Simulation summary

| crystal | space group | theory | theoretical electronic band gap [eV] | experimental value |
|---|---|---|---|---|
| hexagonal LuAP | P6₃/mmc, No. 194 | DFT-HSE06 | 5.3 | - |
| cubic Ba₂ZnTeO₆ | Fm3̄m, No. 225 | GW (G0W0 from r²SCAN) | 3.1 | Ba2ZnTeO6 (12-layer polytype, R-3m): band gap = 3.52 eV (powder, UV-visible absorption) |